Simulation summary

crystal  space group  case  method  remark  highest-frequency Γ mode without LO–TO splitting [cm^-1]  measured
Mg2Sc2Cu  No. 139  under uniaxial strain of -1.5% in the [100] direction  SevenNet-0 (machine-learned potential)  without LO-TO splitting  210  -
low-cristobalite AlPO4  C2221  -  DFT-r2SCAN  without LO-TO splitting  1222  -
cinnabar (mercuric sulfide)  No. 154  (0001) biaxial strain, ε = +1%  r2SCAN+D3(BJ)  without LO-TO splitting  342  unstrained HgS (cinnabar, P3121): highest zone-centre phonon = 347.6 cm⁻¹ (powder, Raman spectroscopy)
K2MgSiS4  No. 121  -  vdW-DF-C09  without LO-TO splitting  501  -